r2SCAN+U+rVV10 run on Ni6Nb2Mo2O17 (space group R32) (remark: the magnetic order is undecided) finished: largest atom-resolved magnetic moment = 1.70 Bohr magnetons, J_s = 0.15 T, magnetic energy difference ΔE = E_other − E_FM (lowest-energy other order) = -7.6 meV per magnetic atom
r2SCAN run on Nb24O25 (space group P4/mmm, no. 123) finished: largest atom-resolved magnetic moment = 0.80 Bohr magnetons, J_s = 0.00 T, magnitude of the spin polarisation P at the Fermi energy = 0.00 %, magnetic energy difference ΔE = E_other − E_FM (lowest-energy other order) = -22 meV per magnetic atom
r2SCAN run on Fe5CoGa2 (space group P4/mmm) finished: largest atom-resolved magnetic moment = 2.70 Bohr magnetons, J_s = 1.72 T, magnitude of the spin polarisation P at the Fermi energy = 6 %, magnetic energy difference ΔE = E_other − E_FM (lowest-energy other order) = 84 meV per magnetic atom
r2SCAN+rVV10 run on CaBi30TcSe40S8 (space group P1) (remark: the magnetic order is undecided) finished: largest atom-resolved magnetic moment = 2.01 Bohr magnetons, J_s = 0.01 T, magnetic energy difference ΔE = E_other − E_FM (lowest-energy other order) = 0.0 meV per magnetic atom
r2SCAN+rVV10 run on AgRh2O4 (space group R-3m) (remark: the magnetic order is undecided) finished: largest atom-resolved magnetic moment = 0.22 Bohr magnetons, J_s = 0.00 T, magnitude of the spin polarisation P at the Fermi energy = 0.00 %, magnetic energy difference ΔE = E_other − E_FM (lowest-energy other order) = -2 meV per magnetic atom
r2SCAN+U run on perovskite TbCrO3 (remark: 4f moments left out) finished: largest atom-resolved magnetic moment = 2.37 Bohr magnetons, J_s = 0.00 T, magnetic energy difference ΔE = E_other − E_FM (lowest-energy other order) = -28 meV per magnetic atom; vs experimental value: ordered moment 8.38 μB (for Tb, neutron diffraction)
r2SCAN run on Mn4Ni6CuGe6 (space group Im-3m, no. 229) finished: largest atom-resolved magnetic moment = 4.04 Bohr magnetons, J_s = 0.00 T, magnitude of the spin polarisation P at the Fermi energy = 0.00 %, magnetic energy difference ΔE = E_other − E_FM (lowest-energy other order) = -11 meV per magnetic atom
r2SCAN run on Ni2Pt9CuZn3Al (space group P4/mmm, no. 123) finished: largest atom-resolved magnetic moment = 1.08 Bohr magnetons, J_s = 0.00 T, magnitude of the spin polarisation P at the Fermi energy = 0.00 %, magnetic energy difference ΔE = E_other − E_FM (lowest-energy other order) = -26 meV per magnetic atom
r2SCAN run on FeB3 (space group P-6m2) finished: largest atom-resolved magnetic moment = 1.58 Bohr magnetons, J_s = 0.58 T, magnitude of the spin polarisation P at the Fermi energy = 36 %, magnetic energy difference ΔE = E_other − E_FM (lowest-energy other order) = 22 meV per magnetic atom
r2SCAN run on FeAu2Al2 (space group I4/mmm) finished: largest atom-resolved magnetic moment = 1.36 Bohr magnetons, J_s = 0.00 T, magnitude of the spin polarisation P at the Fermi energy = 0.00 %, magnetic energy difference ΔE = E_other − E_FM (lowest-energy other order) = -80 meV per magnetic atom
r2SCAN run on K3MoF6 (space group Ia-3, no. 206) (remark: the magnetic order is undecided) finished: largest atom-resolved magnetic moment = 1.74 Bohr magnetons, J_s = 0.19 T, magnetic energy difference ΔE = E_other − E_FM (lowest-energy other order) = 0.0 meV per magnetic atom
r2SCAN run on Ti2Re (space group I4/mmm, no. 139) finished: largest atom-resolved magnetic moment = 0.49 Bohr magnetons, J_s = 0.31 T, magnitude of the spin polarisation P at the Fermi energy = 30 %, magnetic energy difference ΔE = E_other − E_FM (lowest-energy other order) = 6 meV per magnetic atom
r2SCAN run on NaCa14Ru(O2)16 (space group Imm2, no. 44) (remark: the magnetic order is undecided) finished: largest atom-resolved magnetic moment = 1.57 Bohr magnetons, J_s = 0.06 T, magnetic energy difference ΔE = E_other − E_FM (lowest-energy other order) = 0.0 meV per magnetic atom
r2SCAN+U run on Ba7BiCu4Ir4O24 (space group P-1, no. 2) finished: largest atom-resolved magnetic moment = 1.11 Bohr magnetons, J_s = 0.00 T, magnetic energy difference ΔE = E_other − E_FM (lowest-energy other order) = -14 meV per magnetic atom
r2SCAN+U run on DyFeO3 orthoferrite (remark: 4f moments left out) finished: largest atom-resolved magnetic moment = 3.93 Bohr magnetons, J_s = 0.00 T, magnetic energy difference ΔE = E_other − E_FM (lowest-energy other order) = -207 meV per magnetic atom; vs experimental value: saturation magnetisation 0.0128 T
r2SCAN run on Ca3Ga (space group Pm-3m, no. 221) finished: largest atom-resolved magnetic moment = 0.27 Bohr magnetons, J_s = 0.08 T, magnitude of the spin polarisation P at the Fermi energy = 47 %, magnetic energy difference ΔE = E_other − E_FM (lowest-energy other order) = 20 meV per magnetic atom
r2SCAN run on Pt2FeGa (space group I4/mmm) finished: largest atom-resolved magnetic moment = 3.23 Bohr magnetons, J_s = 0.71 T, magnitude of the spin polarisation P at the Fermi energy = 35 %, magnetic energy difference ΔE = E_other − E_FM (lowest-energy other order) = 33 meV per magnetic atom
r2SCAN run on CdGa32Al3N36 (space group P3) (remark: the magnetic order is undecided) finished: largest atom-resolved magnetic moment = 0.11 Bohr magnetons, J_s = 0.01 T, magnitude of the spin polarisation P at the Fermi energy = 67 %
r2SCAN+rVV10 run on Cs2Ti9Pb5Bi6 (space group R3m, no. 160) (remark: the magnetic order is undecided) finished: largest atom-resolved magnetic moment = 0.73 Bohr magnetons, J_s = 0.00 T, magnitude of the spin polarisation P at the Fermi energy = 6 %, magnetic energy difference ΔE = E_other − E_FM (lowest-energy other order) = -7 meV per magnetic atom
r2SCAN+rVV10 run on Mn4(OH)9F7·H2O (space group P1, no. 1) finished: largest atom-resolved magnetic moment = 2.40 Bohr magnetons, J_s = 0.00 T
r2SCAN run on Mn7Al17O32 (space group P-43m) finished: largest atom-resolved magnetic moment = 3.92 Bohr magnetons, J_s = 0.11 T, magnitude of the spin polarisation P at the Fermi energy = 50 %, magnetic energy difference ΔE = E_other − E_FM (lowest-energy other order) = -28 meV per magnetic atom
r2SCAN run on ZrMnSi (space group P-62m, no. 189) finished: largest atom-resolved magnetic moment = 3.26 Bohr magnetons, J_s = 0.64 T, magnitude of the spin polarisation P at the Fermi energy = 43 %, magnetic energy difference ΔE = E_other − E_FM (lowest-energy other order) = 89 meV per magnetic atom
r2SCAN run on Na3CrO4 (space group Pmn2_1, no. 31) (remark: the magnetic order is undecided) finished: largest atom-resolved magnetic moment = 0.76 Bohr magnetons, J_s = 0.10 T, magnetic energy difference ΔE = E_other − E_FM (lowest-energy other order) = 1 meV per magnetic atom
r2SCAN+rVV10 run on Nb3SeS4 (space group P-6m2, no. 187) (remark: the magnetic order is undecided) finished: largest atom-resolved magnetic moment = 0.40 Bohr magnetons, J_s = 0.00 T, magnitude of the spin polarisation P at the Fermi energy = 0.00 %, magnetic energy difference ΔE = E_other − E_FM (lowest-energy other order) = -8 meV per magnetic atom